In₃Al₄P₄As₃ in R3m (at 1 GPa) was studied in HSE06 hybrid DFT, where its a-axis lattice constant equals 4.041 Å, its lattice parameter c equals 69.50 Å, its ρ equals 4.059 g cm⁻³, its average nearest-neighbor distance equals 2.438 Å, its minimum first-shell coordination distance d_min of P equals 2.350 Å and its maximum first-shell bond length around phosphorus equals 2.551 Å.

BiOI in C2/m was studied in rVV10, where its wavenumber of the lowest-lying optical phonon at the Brillouin zone centre (negative if imaginary) equals 38.46 1/cm.

Within PET-OMat-S (machine-learned potential), ZrPtGe in F-43m is found to have a shear modulus (VRH average) of 56.58 GPa, a Young's modulus E in the Hill approximation of 149.8 GPa, a stiffness matrix element C11 of 197.4 GPa, a stiffness matrix element C12 of 113.7 GPa, a stiffness matrix element C44 of 69.24 GPa and a Poisson's ratio (Voigt–Reuss–Hill average) of 0.324.

Within DFT (PBEsol), Ti₃Ga in Pm-3n is found to have a Poisson's ratio (Voigt–Reuss–Hill average) of 0.271, an aggregate compressional wave velocity V_P of 6.208 km/s, a transverse elastic wave velocity in the polycrystal of 3.480 km/s and an elastic Debye temperature θ_D of 461.1 K. In experiments on Ti3Ga (P63/mmc), the Debye temperature is 430 K (polycrystal, calorimetric, specific heat).

ordered CsK₀.₅Rb₀.₅PtC₂ in Cm (-2% biaxial strain in the (010) plane) was studied in PET-OMat-S (machine-learned potential), where its wavenumber of the lowest-lying optical phonon at the Brillouin zone centre (negative if imaginary) equals 10.47 1/cm.

Within DFT (PBEsol), Lu2Ru3Pt in R-3m is found to have a mean atomic volume of 17 Å3/atom.

Within PET-OMat-S (machine-learned potential), WCoCu in Imm2 (remark: without LO-TO splitting) is found to have a highest Γ-point phonon frequency of 258 1/cm.

Within DFT-LDA, Be2PN3 in Cmc21 is found to have a formation energy of -1.3 eV per atom.

VGeAs in I4mm (on the lattice of NbGeAs) was studied in r2SCAN meta-GGA, where its calculated electronic band gap equals 0.0 eV.

Zn₃SnTe₄ in I-42m was studied in r2SCAN meta-GGA (remark: without LO-TO splitting), where its highest Γ-point phonon frequency equals 178 1/cm.

Sr2SnO4 in P21/m was studied in revPBE0, where its mean atomic volume equals 18 Å3/atom.

Within PET-OMAD-S (machine-learned potential), ordered W₀.₅Mo₀.₅Si in P-6m2 is found to have a wavenumber of the lowest-lying optical phonon at the Brillouin zone centre (negative if imaginary) of 154.9 1/cm.